1. La3LuAu4O4 in I4mm, no. 107: r²SCAN lowest optical phonon at the zone centre (negative if imaginary) 19.56 cm⁻¹
2. MgSbSe2I in C2/m, no. 12, [100] axis strained uniaxially by -1.6%: HSE computed band gap 1.9 eV
3. Sr2Au in Pnnm, no. 58, (010) in-plane biaxial strain of +2.4%: OFR2 computed band gap 0.0 eV
4. Sr2PtAl in R3m, no. 160: HISS+SOC computed band gap 0.0 eV
5. mercury(II) metavanadate in C2/m, no. 12: r²SCAN (remark: doubtful) lattice constant a 9.850 Å, β of the conventional cell 101.5 °
6. MoNb4N5 in P-6m2, no. 187: HISS volume 10 Å³ per atom
7. TaW2N3 in R32: r²SCAN longitudinal speed of sound in a polycrystal 6.431 km/s, transverse speed of sound in a polycrystal 3.548 km/s, elastic Debye temperature 538.7 K
8. RbKAuSb in P2_1/m, no. 11: HSE (remark: doubtful: it includes the strain energy of another functional's geometry) formation energy -0.6 eV per atom
9. Ca2SeF2 in I4/mmm, no. 139: ωB97X volume 18 Å³ per atom
10. Nb3WSn2 in Amm2, no. 38: GGA-PBEsol lowest optical phonon at the zone centre (negative if imaginary) 98.05 cm⁻¹
11. Ti3Zn6SiGe2 in C2/m, no. 12: PET-MAD-S 1.6 (machine-learned potential) bulk modulus 107 GPa
12. Na2Li2Cd2Se3S in C2, no. 5: r2SCAN+D3(BJ) volume 23 Å³ per atom
13. 8H-ZnS in P63mc, -3.6% biaxial strain in the (10-10) plane, other dimensions held: Stillinger-Weber (force field) lowest optical phonon at the zone centre (negative if imaginary) 51.74 cm⁻¹
14. hexagonal diamond Si in P63/mmc, +1% biaxial strain in the (11-20) plane: SCC-DFTB (tight binding) energy relative to the unstrained cell 2.695 meV/atom, mean in-plane stress, positive in tension 2.098 GPa
15. CsRbTlInO4 in P2/m, no. 10: r2SCAN50 (remark: doubtful: it includes the strain energy of another functional's geometry) energy of mixing from Rb2TlInO4 and Cs2TlInO4 in the P2/m structure 1.164 meV/atom
16. Ti3Mo in Cmcm, no. 63: r²SCAN volume 16 Å³ per atom
17. InAl5As3Bi3 in P3m1, no. 156: GGA-PBEsol (remark: without LO-TO splitting) highest zone-center phonon frequency 349 cm⁻¹
18. Ti2MoZr6N3 in C2/m, no. 12, [010] axis strained uniaxially by -2%: r²SCAN lattice constant a 5.264 Å, lattice constant b 9.877 Å, lattice constant c 7.798 Å, density 6.465 g/cm³, mean distance to the nearest neighbour 2.127 Å, shortest distance from Mo to its first shell of neighbours 2.071 Å
19. CaGaAlS4 in Cmcm, no. 63: PET-MAD-S 1.6 (machine-learned potential) bulk modulus 58 GPa
20. CoAlSi in P21/m, at 9 GPa: GGA-PBEsol lowest optical phonon at the zone centre (negative if imaginary) 183.8 cm⁻¹
21. Sn5Ge3Si2 in R3m, no. 160: SevenNet-0 (machine-learned potential) (remark: without LO-TO splitting) highest zone-center phonon frequency 319 cm⁻¹
22. SC16 GaAs in Pa-3, +2.25% biaxial strain in the (111) plane, other dimensions held: r²SCAN energy relative to the unstrained cell 10.62 meV/atom, mean in-plane stress, positive in tension 3.410 GPa
23. Nb2Mn in I4/mcm, no. 140: r²SCAN volume 16 Å³ per atom
24. MgHg4S4Se in R3m, no. 160, (0001) in-plane biaxial strain of -1.6%: GGA-PBEsol volume 25 Å³ per atom
25. 3R-WS2 in R3m, +1% uniaxial strain along [11-20], other dimensions held: rev-vdW-DF2 energy relative to the unstrained cell 1.220 meV/atom, uniaxial stress, positive in tension 2.347 GPa
26. calcium zinc oxysulfide in P6_3mc, no. 186, +1.5% strain along the [11-20] axis, no transverse cell relaxation: r2SCAN+D3(BJ) lowest optical phonon at the zone centre (negative if imaginary) 69.85 cm⁻¹, mean electronic relative permittivity 4.447, long-wavelength refractive index (mean over directions) 2.109
27. ScCu2GaO4 in P-3m1, no. 164: mBJ mean electron effective mass 0.58 electron masses
28. Mg2C in Fm-3m, -1.5% biaxial strain in the (001) plane: r2SCAN+D4 energy relative to the unstrained cell 5.765 meV/atom, mean in-plane stress, positive in tension -4.818 GPa
29. Zr2MoRh in Fm-3m, no. 225: HSE lowest optical phonon at the zone centre (negative if imaginary) 172.2 cm⁻¹
30. ScVO4 in P2/c, at 3 GPa: GGA-PBEsol computed band gap 1.8 eV [expt.: ScVO4 (I41/amd) at ambient pressure: optical gap = 3.49 eV (77 K, lowest band of the luminescence excitation spectrum)]
31. GaAlN2 in P3m1, no. 156, (10-10) in-plane biaxial strain of -1.2%: BEEF-vdW energy relative to the unstrained cell 3.952 meV/atom, mean in-plane stress, positive in tension -4.735 GPa
32. Sr6Bi3I2Br in C2/m: GGA-PBEsol volume 38 Å³ per atom